[rev-vdW-DF2] CF5NS2 in #2, under biaxial strain of -1% in the (100) plane: volume = 15.0 Å³ per atom [experimental value: unstrained CF5NS2 (P-1): volume 15.72 Å³/atom (diffraction)]
[v2-sregTM] Y4AsSb2Se in #74, Imma-ordered, unlike-pair fraction 62%: density of states within about 0.4 eV of the Fermi level = 0.258 states/eV per atom
[HSEsol] NiPdAuZn3 in #139, under biaxial strain of -1.5% in the (110) plane: calculated band gap = 0.00 eV
[PET-OMAD-S (machine-learned potential)] CdZn4S3Te2 in Imm2: lowest optical phonon at the zone centre (negative if imaginary) = 33.82 cm⁻¹
[r²SCAN] Rb3NiO2 in #136, in the ferromagnetic phase: calculated band gap = 0.74 eV
[EAM (force field)] AgCu2 in #63: bulk modulus = 125 GPa
[LDA] bcc Sb: volume = 25.5 Å³ per atom [experimental value: Sb (R-3m): volume 29.96 Å³/atom (4 K, diffraction)]
[HSE] UCo2Ni2In in C2221 (remark: doubtful: it includes the strain energy of another functional's geometry): formation energy = 0.10 eV per atom
[WC] L21 GdAg2In, shear strain of +6.75% between the [110] and [001] directions: net magnetic moment = 1.78 μB per atom
[GGA-PBEsol] MnSe in #194, magnetic ordering: 90° spiral: density of states within about 0.4 eV of the Fermi level = 0.615 states/eV per atom, largest spin moment on one atom = 3.622 μB, energy relative to the parallel start = -66.73 meV per Mn atom
[SCAN+rVV10] Au3Ga in #62 (remark: doubtful: it includes the strain energy of another functional's geometry): formation energy = -0.13 eV per atom
[PET-OMAD-S (machine-learned potential)] Ga2Al4AsSb5 in #156: volume = 27.8 Å³ per atom